Computed values

Crystal; Symmetry; Case; Method; Remark; Result; experimental value
Ba2ScBiNb2O9; Cmmm; -; r2SCAN meta-GGA; -; "density 6.839 g/cm^3; avg. NN distance r_NN 2.171 Å; cell parameter a 5.748 Å; b lattice parameter 17.70 Å; c lattice constant 4.098 Å; ⟨d⟩ from the Nb site to its 6 NNs 2.021 Å"; -
Y8C2BiAs3; Amm2; on the lattice of Y8C2BiSb3; HSE06 hybrid DFT; -; mean density of states in a window of roughly ±0.4 eV centred on E_F 0.653 states/eV per atom; -
AsCl5; P63/mmc; -; rev-vdW-DF2; -; volume per atom 28.1 Å³ per atom; -
ordered InSbSe1.5Te1.5; P2/m; -; DFT-LDA; -; formation energy from the elements -0.26 eV per atom; -
NbRu3O8; C2/m; -; DFT (PBEsol); -; volume per atom 10.7 Å³ per atom; -
MnAgIn2Te4; I-42m; -; PET-OMat-S (machine-learned potential); -; wavenumber of the lowest-lying optical phonon at the Brillouin zone centre (negative if imaginary) 33.67 1/cm; -
ordered CrCo4In2.5Ga0.5; I4/mmm; -; SevenNet-0 (machine-learned potential); doubtful: it relaxed to a cell whose proportions differ from the given one's by over 8%; formation energy from the elements 0.05 eV per atom; -
Ni4AuSn5; P4/mmm; -; PBEsol+DMFT; -; "maximum long-time d-shell magnetic moment in the paramagnetic phase 0.043 μ_B; largest instantaneous d-shell moment m_inst 0.931 μ_B; quasiparticle mass renormalisation 1.145"; -
AgAlPbTe4; I-4; -; BEEF-vdW; -; formation energy from the elements -0.20 eV per atom; -
Mn2AlB2 MAB phase; -; ε_biax = +2.4% in the (100) plane; LDA (VWN); -; "mean density of states in a window of roughly ±0.2 eV centred on E_F 0.602 states/eV per atom; spin polarization near the Fermi level 32.56 %; maximum site-projected spin moment 0.449 μ_B"; unstrained Mn2AlB2 (Cmmm): ordered moment = 0.71 μB (for Mn, 1.6 K, neutron powder diffraction)
Rb2TeCl4Br2; I4/mmm; -; RS-DDH; -; calculated smallest valence-to-conduction band gap at the same k-point 4.222 eV; -
ordered Pb3ZnTe0.5S0.5Se3; I4mm; -; HSE06 hybrid DFT; -; calculated VBM–CBM gap 0.49 eV; -